Simulation summary

Crystal; Space group; System; Functional; Remark; Result; observed
indium arsenide; -; under uniaxial strain of -0.75% in the [111] direction; PBEsol; -; "energy relative to the unstrained cell 0.372 meV/atom; uniaxial stress, positive in tension -0.604 GPa"; -
HfSi2V; #11; -; PET-MAD-S 1.6 (machine-learned potential); -; formation energy -0.59 eV per atom; -
MoReSe4; -; two-dimensional structure; PBEsol; -; work function 4.36 eV; -
sodium manganese dioxide; #2; -3% isotropic strain within the (001) plane; PBEsol; -; magnetic moment 0.00 μB per atom; -
CdHgTe3Zn; #156; -; r2SCAN; -; "elastic constant C33 77.95 GPa; elastic constant C44 14.56 GPa; Poisson's ratio (Hill average) 0.328; longitudinal speed of sound in a polycrystal 3.178 km/s; transverse speed of sound in a polycrystal 1.609 km/s; elastic Debye temperature 167.6 K"; -
ordered InTe0.5Se0.5; #8; under uniaxial strain of -0.8% in the [100] direction; HSE06@PBE; -; computed band gap 0.76 eV; -
Al2Co2Cu; #156; -; MACE-MPA-0 (machine-learned potential); -; formation energy -0.17 eV per atom; -
Eu3In4Pt4; #217; -; PBEsol; -; "density 10.60 g/cm³; mean distance to the nearest neighbour 2.748 Å; lattice constant a 8.098 Å; mean distance from the Pt site to its 7 nearest neighbours 2.740 Å"; -
B3PAsSb; P3m1; -; PBE; -; electron effective mass 0.33 electron masses; -
VSiC2; P63mc; -1.5% uniaxial strain along [1-100]; MACE-MPA-0 (machine-learned potential); -; "energy relative to the unstrained cell 1.796 meV/atom; uniaxial stress, positive in tension -3.376 GPa"; -
InAl2As3; P3m1; -; r2SCAN; -; computed band gap 1.38 eV; -
B1 tantalum carbide; -; under uniaxial strain of +1.5% in the [001] direction; PBE; -; volume 11.2 Å³ per atom; unstrained TaC (Fm-3m): volume 11.04 Å³/atom (diffraction)
Al3C4HfTi; #187; -; PBEsol; -; "density 5.888 g/cm³; mean distance to the nearest neighbour 2.064 Å; lattice constant a 3.277 Å; lattice constant c 21.55 Å; mean distance from the Ti site to its 6 nearest neighbours 2.281 Å"; -
germanium dioxide; #96; -; PBE0@PBE; -; computed smallest direct gap 6.077 eV; GeO2 (rutile, P42/mnm): band gap 4.68 eV (10 K, optical absorption)
Al2RhRu; #123; under uniaxial strain of -2% in the [110] direction; PBE; -; "density of states within about 0.2 eV of the Fermi level 0.419 states/eV per atom; mean Fermi velocity 5.394 10⁵ m/s; energy relative to the unstrained cell 4.980 meV/atom; uniaxial stress, positive in tension -6.017 GPa"; -
La2NiTiO6; P4/mmm; -; PET-OMat-S (machine-learned potential); -; lowest optical phonon at the zone centre (negative if imaginary) -102.7 cm⁻¹; -
CaGaLi; #187; -1.6% isotropic strain within the (0001) plane; r²SCAN+D4; doubtful; density of states within about 0.2 eV of the Fermi level 0.805 states/eV per atom; -
AlAs4Ga4Sb; #44; under uniaxial strain of -1.2% in the [001] direction; PBE; -; "lattice constant a 4.151 Å; lattice constant b 4.152 Å; lattice constant c 28.73 Å; density 4.878 g/cm³; mean distance to the nearest neighbour 2.511 Å; shortest distance from Sb to its first shell of neighbours 2.625 Å"; -
Fe4Mn3O12Sr; #71; -; PBE+U; -; magnetic moment 0.18 μB per atom; -
BaBrNNa2; #123; -; PBEsol; -; volume 24.7 Å³ per atom; -
fluorite-type tin dioxide; -; -; PBE; -; "density of states within about 0.2 eV of the Fermi level 0.032 states/eV per atom; shear modulus (Hill average) 49.61 GPa; Young's modulus (Hill average) 135.7 GPa; elastic constant C11 438.2 GPa; elastic constant C12 36.49 GPa; elastic constant C44 8.50 GPa"; SnO2 (P42/mnm): shear modulus 98 GPa (polycrystal, ultrasonic), Young's modulus 236 GPa (298 K)
Mg3Se2Te; #186; -; PET-OMAD-S+D3(BJ) (machine-learned potential); -; formation energy -1.02 eV per atom; -
GeO6SnZn2; #146; -; rVV10+U; -; computed band gap 1.85 eV; -
AuZr; #221; -; PBEsol; -; "mean distance to the nearest neighbour 2.931 Å; lattice constant a 3.385 Å; mean distance from the Zr site to its 8 nearest neighbours 2.931 Å"; -
Cd2Se3Zn; #156; -; PBEsol; -; "lattice constant a 4.190 Å; lattice constant c 10.35 Å; density 5.562 g/cm³; mean distance to the nearest neighbour 2.538 Å"; -
Ag3Se2Tl; #12; -; r2SCAN; -; "shortest distance from Se to its first shell of neighbours 2.600 Å; longest distance from Se to its first shell of neighbours 2.759 Å"; -
t-zirconia; -; -; PW91; -; volume 11.5 Å³ per atom; volume 11.16 Å³/atom (diffraction)
willemite-II silicon nitride; -; under uniaxial strain of -0.75% in the [111] direction; PET-OMat-S+D3(BJ) (machine-learned potential); -; volume 9.5 Å³ per atom; unstrained Si3N4 (P63/m): volume 10.40 Å³/atom (295 K, diffraction)
CaO3V; #63; -; PBEsol; -; magnetic moment 0.20 μB per atom; -
AlSe; -; sheet, +0.75% uniaxial strain along a shortest lattice vector; PBEsol; -; electron affinity 3.59 eV; -
Ge3PdPt5; #38; under 8 GPa pressure; PBEsol; -; "lattice constant a 3.461 Å; lattice constant b 11.48 Å; lattice constant c 6.629 Å; density 16.39 g/cm³; mean distance to the nearest neighbour 2.480 Å; shortest distance from Ge to its first shell of neighbours 2.423 Å"; -
Ge5Si; #44; (001) in-plane biaxial strain of +1%, no out-of-plane cell relaxation; SevenNet-0 (machine-learned potential); without LO-TO splitting; highest zone-center phonon 302 cm⁻¹; -